First-principles data

Crystal & Space group & Case & experiment & Method & Remark & Result \\
\hline
Mg4Ag4Bi3Sb & I4mm & - & - & PBEsol & - & incompressibility 56 GPa \\
LuSnO & P4/nmm & - & - & MACE-MPA-0 (machine-learned potential) & - & average volume per atom 19.2 A^3/atom \\
SrFeHgGa2 & P4/mmm & - & - & rSCAN & not the ground state; doubtful: it includes the strain energy of another functional's geometry & E_form -0.16 eV/atom \\
Sr2MgH6 & P-3m1 & +2% uniaxial strain along [11-20] & - & PET-MAD-S 1.6+D3(BJ) (machine-learned potential) & - & energy relative to the unstrained structure 1.278 meV per atom; axial stress under uniaxial loading (tensile positive) 1.705 GPa \\
Sc6CuAuAl4 & I4/mmm & - & - & TASK & - & calculated VBM–CBM gap 0.00 eV \\
Co7Cu & Fm-3m & - & - & LDA (VWN) & - & magnetization M 1.35 μB/atom \\
Pd2AgSn & P4/mmm & - & - & r2SCAN & doubtful: it relaxed to a cell whose proportions differ from the given one's by over 8% & density of states within about 0.2 eV of the Fermi energy 0.454 states/eV per atom; average Fermi velocity 5.896 10⁵ m/s \\
Al2TeSe2 & P1 & - & - & HSE06 & - & ρ 4.054 g cm⁻³; average distance from each atom to its closest neighbor 2.411 Å; cell parameter a 6.906 Å; lattice constant b 6.931 Å; c-axis length 6.950 Å; mean distance d_avg of the 4 nearest atoms from the Al site 2.492 Å \\
hexagonal Laves phase PuOs2 & - & - & - & PBEsol & - & magnetization M 1.44 μB/atom \\
rock-salt HgTe & Fm-3m & - & - & TASK & - & density of states within about 0.2 eV of the Fermi energy 0.569 states/eV per atom; average Fermi velocity 7.763 10⁵ m/s \\
SbB3N4 & Cm & on the lattice of AlB3N4 & - & rev-vdW-DF2 & - & calculated minimum direct band gap 0.923 eV \\
Cr3B4 & Immm & -1.6% uniaxial strain along [001] & - & PET-MAD-S 1.6 (machine-learned potential) & - & energy relative to the unstrained structure 3.440 meV per atom; axial stress under uniaxial loading (tensile positive) -8.890 GPa \\
Ru3Co2 & I4/mmm & - & - & r2SCAN & doubtful: it relaxed to a cell whose proportions differ from the given one's by over 8% & magnetization M 1.04 μB/atom \\
PrMo2Si2C & P4/mmm & -1.5% biaxial strain in the (001) plane & unstrained PrMo2Si2C (P4/mmm): volume 16.01 Å³/atom (295 K, diffraction) & r2SCAN+rVV10 & - & average volume per atom 15.8 A^3/atom \\
ordered Zr0.75Ti0.25Pd3 & P-3m1 & - & - & r2SCAN+D3(BJ)-ATM & - & density of states within about 0.4 eV of the Fermi energy 0.252 states/eV per atom \\
ordered Mg0.5Zn0.25Hg0.25Te & Pm & - & - & PET-MAD-S 1.6 (machine-learned potential) & - & average volume per atom 32.8 A^3/atom \\
NbW2Mo4 & C2/m & at 4 GPa & - & LDA & - & density of states within about 0.2 eV of the Fermi energy 0.496 states/eV per atom \\
Pb2CdSnTe4 & Imm2 & - & - & MS-B86bl & doubtful: it includes the strain energy of another functional's geometry & E_form -0.31 eV/atom \\
LuNi2 & Fd-3m & on the lattice of ScNi2 & - & r2SCAN+rVV10 & - & density of states within about 0.2 eV of the Fermi energy 0.516 states/eV per atom; maximum local spin moment 0.000 μ_B \\
Nb8Ru3Zn & P4/mmm & - & - & r2SCAN & - & frequency of the lowest Γ-point optical mode (negative values denote imaginary frequencies) 44.75 1/cm \\
C22H12N2O2S & P-1 & - & - & PBEsol+D3(BJ) & doubtful & reciprocal of the direction-averaged inverse hole effective mass 6.129 m₀ \\
rhombohedral Bi2Se3 & R-3m & -0.5% uniaxial strain along [11-20] & unstrained Bi2Se3 (R-3m): volume 28.38 Å³/atom (diffraction) & GFN1-xTB (tight binding) & - & average volume per atom 25.7 A^3/atom \\
Sn2CuO3 & P2_1/m & - & - & rev-vdW-DF2 & - & magnetization M 0.04 μB/atom \\
Lu2ZnSi & P4/mmm & - & - & LDA & - & average Fermi velocity 4.610 10⁵ m/s \\